Simulation summary

According to DFT (PBEsol), strontium metaniobate (SrNb₂O₆) (No. 162) (external pressure of 7.5 GPa) has a volume of 13 Å³ per atom. In the lab, SrNb2O6 (P21/c) at ambient pressure shows a volume of 13.18 Å³/atom (diffraction).